First-principles data

Within DFT (PBE), GeSnSTe (space group R3m) is found to have a calculated electronic band gap of 0.44 eV. Within GW (G₀W₀@PBE), trigonal ordered CdSe0.5Te0.5 (space group P3m1) ((0001) in-plane biaxial strain of +3%) is found to have a calculated electronic band gap of 0.85 eV. monoclinic ordered AlP0.2As0.8 (space group Cm) was studied in r2SCAN meta-GGA, where its calculated electronic band gap equals 1.78 eV. monoclinic HfTaC2 (space group C2/m) (P4/mmm-type ordering) was studied in DFT (PBE), where its calculated electronic band gap equals 0.00 eV. GaAl2As3 (space group P3m1) was studied in r2SCAN meta-GGA, where its calculated electronic band gap equals 1.59 eV. Within DFT (PBEsol), t-zirconia ((110) in-plane biaxial strain of -2%) is found to have a calculated electronic band gap of 3.85 eV. In the lab, unstrained ZrO2 (tetragonal, P42/nmc) shows a band gap of 5.8 eV. monoclinic SnSi3CGe3 (space group Cm) (-0.75% strain applied along the [010] axis) was studied in DFT (PBE), where its calculated electronic band gap equals 0.00 eV. Within HSE03, trigonal In2AlP2As (space group P3m1) (constrained to the In2GaP2As lattice) is found to have a calculated electronic band gap of 1.24 eV. orthorhombic Ti3NbCo12 (space group Cmmm) (10 GPa) was studied in DFT (PBEsol), where its calculated electronic band gap equals 0.00 eV. rock-salt BaSe (space group Fm-3m) (-0.75% biaxial strain in the (001) plane) was studied in GW (G₀W₀@PBE), where its calculated electronic band gap equals 3.00 eV. When unstrained BaSe (Fm-3m) is measured, the band gap is 3.7 eV. Zr3HfO8 (space group P-4m2) was studied in HSE06@PBE, where its calculated electronic band gap equals 6.16 eV. willemite-II silicon nitride (+2.4% strain applied along the [111] axis) was studied in GFN1-xTB (tight binding), where its calculated electronic band gap equals 4.50 eV. Measurements on unstrained Si3N4 (amorphous) find a band gap of 5.0 eV (298 K). orthorhombic ordered Mg0.5Zn0.5O (space group Pmn2_1) ((001) in-plane biaxial strain of -1%) was studied in HSE06@PBE, where its calculated electronic band gap equals 3.65 eV. As measured, Mg0.5Zn0.5O (alloy) has a band gap of 4.5 eV (film). Within HSE06 hybrid DFT, orthorhombic strontium stannate (space group Pnma) is found to have a calculated electronic band gap of 3.43 eV. In experiments on it, the band gap is 3.9 eV (powder, 295 K, UV-Vis-NIR reflectance). Within r2SCAN meta-GGA, RbBr (space group Pm-3m) (+2% biaxial strain in the (001) plane, other dimensions held) is found to have a calculated electronic band gap of 4.90 eV. Experiment gives unstrained RbBr (Fm-3m) a band gap of 7.7 eV (single crystal). Within RPBE, Y2FeAlO6 (space group P4/mmm) (at 12 GPa) is found to have a calculated electronic band gap of 0.00 eV. Within HSE06@PBE, rhombohedral ordered AgTa0.5Nb0.5O3 (space group R3) ((0001) in-plane biaxial strain of -2%) is found to have a calculated electronic band gap of 3.38 eV. MgZn5S6 (space group P3m1) was studied in HSE06+D3(BJ), where its calculated electronic band gap equals 3.52 eV. Within GW (G₀W₀@PBE), orthorhombic ordered Ti0.5Hf0.5O2 (space group Pnc2) is found to have a calculated electronic band gap of 4.97 eV. In experiments on Ti0.5Hf0.5O2 (orthorhombic, Pbcn), the optical gap is 3.42 eV (film, annealed, indirect allowed transition, XPS Hf:Ti 0.38:0.62, optical absorption). 3C-silicon carbide (space group F-43m) ((001) in-plane biaxial strain of +1%) was studied in GW (G₀W₀@LDA), where its calculated electronic band gap equals 2.11 eV. In the lab, unstrained SiC (3C, F-43m) shows a band gap of 2.36 eV (300 K). Ga2Al3As5 (space group I-4m2) (+1.6% biaxial strain in the (001) plane, other dimensions held) was studied in DFT (PBE), where its calculated electronic band gap equals 0.75 eV. Within DFT (PBEsol), hexagonal copper germanide (Cu3Ge) (space group P-6m2) is found to have a calculated electronic band gap of 0.00 eV. Within SCAN, rhombohedral ordered CdS0.6Se0.4 (space group R3m) (+1.5% strain applied along the [0001] axis) is found to have a calculated electronic band gap of 1.00 eV. tetragonal ordered CuCl0.8Br0.2 (space group I4/mmm) was studied in r2SCAN meta-GGA, where its calculated electronic band gap equals 0.80 eV.